DFT results

- LuCuSn (F-43m): r²SCAN cell volume per atom 21.4 Å³/atom
- NdSrON (P4/mmm, no. 123): r²SCAN cell volume per atom 17.1 Å³/atom
- LiGeBr3 (R3c, no. 161): r²SCAN+rVV10 cell volume per atom 27.6 Å³/atom
- Cu3S8 (R-3, no. 148): GGA-PBEsol cell volume per atom 16.5 Å³/atom
- Ga3Pd2La (P6/mmm, no. 191): r²SCAN+rVV10 cell volume per atom 18.1 Å³/atom; vs observed: volume 18.29 Å³/atom (diffraction)
- Tl3TeO3F (R3m, no. 160): r²SCAN cell volume per atom 21.3 Å³/atom
- GaZr3 (I-42m, no. 121): r²SCAN cell volume per atom 21.3 Å³/atom
- Ga2Zn3NiHf3 (P-62m, no. 189): r²SCAN cell volume per atom 16.0 Å³/atom
- PbSn3Se2S2 (Pm): rev-vdW-DF2 cell volume per atom 26.4 Å³/atom
- Hf2Ag (I4/mmm): r²SCAN cell volume per atom 20.4 Å³/atom
- SbAsS3 (Pna21): r²SCAN+D4 cell volume per atom 27.1 Å³/atom
- Ta4ErC5 (R-3m, no. 166): r²SCAN cell volume per atom 11.8 Å³/atom
- Ru3Ti4Hf (Im-3m, no. 229): r²SCAN cell volume per atom 15.4 Å³/atom
- CuGePS (Pca21, no. 29): r²SCAN cell volume per atom 18.7 Å³/atom
- TlNp2S6 (Immm): r²SCAN cell volume per atom 25.2 Å³/atom
- InMg2La3 (P-3m1, no. 164): r²SCAN cell volume per atom 31.2 Å³/atom
- AuPdCa (Pnma, no. 62): r²SCAN cell volume per atom 21.3 Å³/atom
- YMg2Ni (Cmcm): r²SCAN cell volume per atom 21.7 Å³/atom
- MoCuGa4 (I4/mmm): r²SCAN cell volume per atom 17.4 Å³/atom
- PdRuSrAs2 (I-4m2, no. 119): r²SCAN cell volume per atom 20.3 Å³/atom
- Li5CuN2 (P6/mmm): r²SCAN cell volume per atom 10.8 Å³/atom
- NaAgSe (P4/nmm): HSE cell volume per atom 22.0 Å³/atom
- ThLaSb2 (R-3m, no. 166): r²SCAN+rVV10 cell volume per atom 33.3 Å³/atom
- Au3Na4 (I-43d, no. 220): r²SCAN+rVV10 cell volume per atom 23.1 Å³/atom
- magnesium fluoride (MgF2) (P-31m, no. 162): r²SCAN cell volume per atom 10.7 Å³/atom; vs observed: MgF2 (P42/mnm): volume 10.87 Å³/atom (diffraction)
- Sn2CrLiSe6 (C2/m, no. 12): r²SCAN+rVV10 cell volume per atom 23.7 Å³/atom
- CuRb2F6 (I4/mmm, no. 139): r²SCAN cell volume per atom 16.7 Å³/atom
- Na2Zn(OH)4 (P21/c): r²SCAN cell volume per atom 9.5 Å³/atom
- Zn2(HCO2)3(OH) (P1, no. 1): r²SCAN cell volume per atom 9.8 Å³/atom
- CaAl2Ge2 (P-3m1): r²SCAN cell volume per atom 21.5 Å³/atom; vs observed: volume 21.68 Å³/atom (293 K, diffraction)
- K2NbO4H (Cm, no. 8): r²SCAN cell volume per atom 13.5 Å³/atom
- La2Sr2P3H (R-3m, no. 166): HSE cell volume per atom 27.1 Å³/atom